{"formula": "stishovite (SiO2)", "lab value": "volume 7.77 Å³/atom (diffraction)", "xc": "PBEsol", "mean atomic volume [Å^3/atom]": 7.8}
{"formula": "WGeSi", "sg": "Amm2, no. 38", "xc": "SevenNet-l3i5 (machine-learned potential)", "mean atomic volume [Å^3/atom]": 14.5}